Computed values

rhombohedral O<sub>6</sub>SnTiZn<sub>2</sub> [R3] was studied in DFT (PBEsol), where its static dielectric constant equals 27.
Within DFT (PBE), germanium substituting for boron (Ge<sub>B</sub>) in a sheet of BSb (substitution level 1/16) is found to have an ionization potential of 4.7 eV.
Ti substituting for In (site 3 of 3) in In3GaP4 [P1] (1 in 12) was studied in PET-OMat-S (machine-learned potential), where its substitution energy equals -0.4 eV.
A two-dimensional (2D) nanosheet of trigonal SSeW [P3m1] (4 monolayers) was studied in PBE+SOC (remark: doubtful), where its work function equals 3.4 eV.
Within r2SCAN meta-GGA, a neutral vacancy on the selenium sublattice (V<sub>Se</sub>) (next to 4 Cd) in rhombohedral Cd<sub>3</sub>Hg<sub>2</sub>S<sub>3</sub>Se<sub>2</sub> [R3m] (40-atom supercell, elemental reference states) is found to have a formation energy of 3.0 eV.
A (010) slab of B27 SiTi (d<sub>slab</sub> = 5.5 Å) was studied in DFT (PBE), where its density of states within about 0.2 eV of the Fermi level equals 0.601 states/eV per atom.
Within r2SCAN meta-GGA, a (010) film of PdAuSn8 (about 12 Å thick (on the ordered crystal's own axes), with Ge for the outermost Sn) is found to have a work function of 4.5 eV.
orthorhombic O<sub>4</sub>SiTi [Cmmm] was studied in revTPSS (remark: doubtful: it includes the strain energy of another functional's geometry), where its formation energy equals -2.8 eV per atom.
Nitrogen substituting for selenium (N<sub>Se</sub>) in trigonal MoSSe [P-3m1] (-3% biaxial strain in the (0001) plane (indexed on the ordered cell), 12.5% N doping) was studied in PBE+D3(BJ), where its lattice constant a equals 3.115 Å, its lattice constant c equals 12.45 Å, its mean distance from the doped site to its 3 nearest neighbours equals 1.982 Å and its change in volume per atom equals -0.867 %.
orthorhombic Pb<sub>4</sub>Pt [Ccce] was studied in EAM (force field) (remark: doubtful: it relaxed to a cell whose proportions differ from the given one's by over 8%; without LO-TO splitting), where its highest zone-center phonon frequency equals 97 cm⁻¹.
The (010) surface of WMo [Cmmm] (6.7 Å film) was studied in DFT (PBEsol), where its surface energy equals 3.4 J/m².
Within HSE06@PBE, AlGaO3 [P-1] is found to have a theoretical widest gap near the Fermi level of 4.785 eV and a theoretical gap between filled and empty levels of 4.785 eV. As measured, AlGaO3 (alloy, R-3c) has a band gap of 6.45 eV (film, XPS energy-loss onset).